Formula, Space group, System, Functional, Remark, Result, experiment
hexagonal HfZrPtN, P-6m2, -, MACE-MPA-0 (machine-learned potential), without LO-TO splitting, highest zone-center phonon 315 cm-1, -
tetragonal RhPd5, P4/mmm, "(100) biaxial strain, ε = -2%", PBEsol, -, calculated band gap 0.00 eV, -
monoclinic ordered Sc0.5In0.5WN3, Pm, "(100) biaxial strain, ε = -3%", HSE06, -, lowest optical phonon at the zone centre (negative if imaginary) 60.82 cm⁻¹, -
double perovskite Ba2ScNbO6, -, -, PBEsol, -, volume 13.8 Å³/atom, -
monoclinic Sr2CdB2O6, C2/m, -, HSE06, -, calculated band gap 4.93 eV, -
orthorhombic TiIrAuCu, Pmmm, -, PBEsol, -, formation energy -0.33 eV/atom, -
orthorhombic Nb3V2Cr, Cmmm, -, LDA, -, density of states within about 0.4 eV of the Fermi level 1.402 states/eV per atom, -
trigonal Bi4Sb2Se3, P-3m1, -, HSE06+D3, -, lowest optical phonon at the zone centre (negative if imaginary) -44.39 cm⁻¹, -
trigonal CaBi2O6, P-31m, -, PBEsol, -, lowest optical phonon at the zone centre (negative if imaginary) 71.69 cm⁻¹; mean electronic relative permittivity 4.748; long-wavelength refractive index (mean over directions) 2.179, -
cubic Ni4InGe3, Im-3m, -, r2SCAN+rVV10, -, formation energy 0.01 eV/atom, -
trigonal Ga2AlN3, P3m1, -, HSE06, -, calculated band gap 3.64 eV, "Ga2AlN3 (alloy, P63mc): band gap 4.09 eV (film, photoluminescence peak)"
monoclinic K2AcScSe4, P2/m, in the K2AcYSe4 lattice, DSH, -, calculated smallest direct gap 3.565 eV, -